Calculated properties

formula  symmetry  case  functional  remark  result  measured
Ag7 Ni1  Fm-3m, No. 225  -  DFT-r2SCAN  -  cell parameter a 8.064 Å  -
Ag1 Cl5 Na4  C2/m, No. 12  -  DFT-HSE06  -  cell parameter a 6.923 Å; b lattice parameter 3.996 Å; unit-cell edge length c 16.37 Å  -
Ag5Cu2  I4/mmm  Mg substituting for Ag (site 3 of 3), 1 in 25  DFT-r2SCAN  doubtful: the k-mesh, or the interpolation on it, may be too coarse  cell parameter a 2.898 Å; unit-cell edge length c 26.07 Å  -
Mn1 Nb1 Pt14  P4/mmm, No. 123  -  DFT-PBEsol  -  cell parameter a 5.527 Å; unit-cell edge length c 7.852 Å  -
ordered HgS0.125Te0.875  Fmm2, No. 42  Al replacing Hg (site 2 of 4), 1 in 16  DFT-r2SCAN  -  cell parameter a 9.198 Å; b lattice parameter 18.36 Å; unit-cell edge length c 12.92 Å; average nearest-neighbor distance at the 4-coordinate dopant site 2.657 Å; relative change in volume per atom -0.198 %  -
Fe3 La2  P-3m1, No. 164  Mn replacing Fe (6-fold site), 1 in 18  DFT-r2SCAN  -  cell parameter a 4.138 Å; unit-cell edge length c 8.166 Å; average nearest-neighbor distance at the 6-coordinate dopant site 2.466 Å; relative change in volume per atom 0.456 %  -
L12 Pd3Sn  Pm-3m  Mo substituting for Sn, 1 in 8  DFT-r2SCAN  -  cell parameter a 3.991 Å; average nearest-neighbor distance at the 12-coordinate dopant site 2.784 Å; relative change in volume per atom -0.814 %  -
B2 C2 Sr1  I4/mcm, No. 140  -  DFT-HSE06  -  cell parameter a 5.381 Å; unit-cell edge length c 8.149 Å; crystallographic density Dx 3.751 g cm⁻³; avg. NN distance rNN 1.805 Å; separation of the closest pair of atoms 1.538 Å  -
Cd1 O6 Sn5  Pm, No. 6  -  r2SCAN+D3(BJ)  -  cell parameter a 6.018 Å; b lattice parameter 3.829 Å; unit-cell edge length c 8.923 Å; crystallographic density Dx 6.522 g cm⁻³; avg. NN distance rNN 2.159 Å; ∠(a, c) of the conventional cell 96.69 deg  -
O6 Sn1 Sr4  R-3c, No. 167  Pb replacing Sn, 1 in 4  DFT-HSE06  -  cell parameter a 9.930 Å; unit-cell edge length c 12.04 Å; average nearest-neighbor distance at the 6-coordinate dopant site 2.183 Å; relative change in volume per atom 0.918 %  -
NiBiSe  -  (001) film, about 9 Å thick  DFT-PBEsol  -  cell parameter a 6.148 Å; b lattice parameter 6.148 Å; avg. NN distance rNN 2.439 Å; geometric thickness (center to center of the outermost atoms) 7.710 Å  -
wurtzite MgTe  P63mc  Co substituting for Mg, 1 in 24  DFT-HSE06  -  cell parameter a 4.566 Å; unit-cell edge length c 7.432 Å; average nearest-neighbor distance at the 4-coordinate dopant site 2.674 Å; relative change in volume per atom -0.669 %  -
chalcopyrite ZnSiP2  -  Cl replacing P, 1 in 16  DFT-r2SCAN  -  cell parameter a 5.378 Å; unit-cell edge length c 10.64 Å; average nearest-neighbor distance at the 4-coordinate dopant site 2.644 Å; relative change in volume per atom 1.866 %  -
Cd4 Se7 Te1 Zn4  Pm, No. 6  -  DFT-HSE06  -  cell parameter a 7.309 Å; b lattice parameter 4.225 Å; unit-cell edge length c 14.07 Å  -
Al2 Ba1 Mg1  C2/m, No. 12  -  DFT-r2SCAN  -  cell parameter a 8.152 Å; b lattice parameter 4.709 Å; unit-cell edge length c 6.783 Å; crystallographic density Dx 3.001 g cm⁻³; avg. NN distance rNN 3.012 Å; avg. distance from Mg to its 6 NNs 2.799 Å  -
Ti2MnSe6  C2/m  -  r2SCAN+rVV10  -  cell parameter a 13.55 Å; b lattice parameter 3.546 Å; unit-cell edge length c 8.638 Å; crystallographic density Dx 5.269 g cm⁻³; avg. NN distance rNN 2.514 Å; ∠(a, c) of the conventional cell 108.5 deg  -
L12 TiAl3  Pm-3m, No. 221  Co replacing Ti, 1 in 8  DFT-r2SCAN  -  cell parameter a 3.946 Å; average nearest-neighbor distance at the 12-coordinate dopant site 2.803 Å; relative change in volume per atom -0.756 %  -
LiBaInCl6  P312  -  DFT-r2SCAN  -  cell parameter a 6.632 Å; unit-cell edge length c 6.650 Å  -
Ti3GeO8  P2  S substituting for O (site 4 of 4), 1 in 32  DFT-r2SCAN  -  cell parameter a 4.572 Å; b lattice parameter 5.539 Å; unit-cell edge length c 4.870 Å; average nearest-neighbor distance at the 3-coordinate dopant site 2.306 Å; relative change in volume per atom 3.312 %  -
Pd2 Sn1 Ti1  I4/mmm, No. 139  -  DFT-r2SCAN  -  cell parameter a 4.303 Å; unit-cell edge length c 7.124 Å; crystallographic density Dx 9.554 g cm⁻³; avg. NN distance rNN 2.793 Å; separation of the closest pair of atoms 2.793 Å  a = 4.588, c = 6.045 Å (polycrystal, low-temperature powder XRD)
L12 Mn3Pt  -  Sn replacing Pt, 12.5% Sn  DFT-r2SCAN  -  cell parameter a 3.948 Å; average nearest-neighbor distance at the 12-coordinate dopant site 2.871 Å; relative change in volume per atom 1.086 %  -
Cs2 F6 Rb1 Sc1  Fm-3m, No. 225  -  DFT-HSE06  -  cell parameter a 9.451 Å; crystallographic density Dx 4.015 g cm⁻³; avg. NN distance rNN 2.357 Å; separation of the closest pair of atoms 2.021 Å  -
Al6 Fe1 Zn2  P31m, No. 157  -  DFT-r2SCAN  -  cell parameter a 7.085 Å; unit-cell edge length c 3.021 Å  -
Cu1 Ni3  P4/mmm, No. 123  Ag replacing Cu, 1 in 8  DFT-PBEsol  -  cell parameter a 2.476 Å; unit-cell edge length c 7.030 Å; average nearest-neighbor distance at the 12-coordinate dopant site 2.553 Å; relative change in volume per atom 1.674 %  -
roquesite (CuInS2)  -  Pd replacing In, 1 in 8  DFT-r2SCAN  -  cell parameter a 5.533 Å; unit-cell edge length c 10.90 Å; average nearest-neighbor distance at the 4-coordinate dopant site 2.378 Å; relative change in volume per atom -1.708 %  -
ordered Sn0.25Ge0.75Se2  C2, No. 5  -  DFT-HSE06  -  cell parameter a 8.598 Å; b lattice parameter 9.695 Å; unit-cell edge length c 8.608 Å  -
B2 Bi1 Hf3  P63/mmc, No. 194  -  DFT-r2SCAN  -  cell parameter a 3.486 Å; unit-cell edge length c 20.02 Å  -
Co4 Ni1  -  (110)-oriented slab, about 8 Å thick ({210} on the underlying cubic axes)  DFT-PBEsol  -  cell parameter a 3.475 Å; b lattice parameter 7.722 Å; avg. NN distance rNN 2.360 Å; geometric thickness (center to center of the outermost atoms) 6.727 Å  -
Ni1 P1 Sc1  Pnma, No. 62  -  DFT-r2SCAN  -  cell parameter a 6.333 Å; b lattice parameter 3.734 Å; unit-cell edge length c 7.038 Å; crystallographic density Dx 5.373 g cm⁻³; avg. NN distance rNN 2.432 Å; separation of the closest pair of atoms 2.324 Å  -
La2 Ni3 Ru1  R-3m, No. 166  Ca replacing La, 1 in 8  DFT-r2SCAN  -  cell parameter a 5.139 Å; unit-cell edge length c 13.09 Å; average nearest-neighbor distance at the 16-coordinate dopant site 3.067 Å; relative change in volume per atom -0.717 %  -
Ca1 Cs1 I3  Cm, No. 8  -  DFT-HSE06  -  cell parameter a 16.15 Å; b lattice parameter 14.06 Å; unit-cell edge length c 12.04 Å  -
Cl5 Cu1 Li4  R3m, No. 160  Br replacing Cl (site 5 of 5), 6.67% Br  DFT-HSE06  -  cell parameter a 3.888 Å; unit-cell edge length c 47.48 Å; average nearest-neighbor distance at the 4-coordinate dopant site 2.485 Å; relative change in volume per atom 1.223 %  -